(NH4)2Zn5(HPO3)6·4H2O (P-1): theory against experiment

### Volume
| source | value | notes |
|---|---|---|
| r²SCAN+rVV10 | 10.32 Å³/atom | calculated |
| expt. | 10.79 Å³/atom | 293 K, diffraction |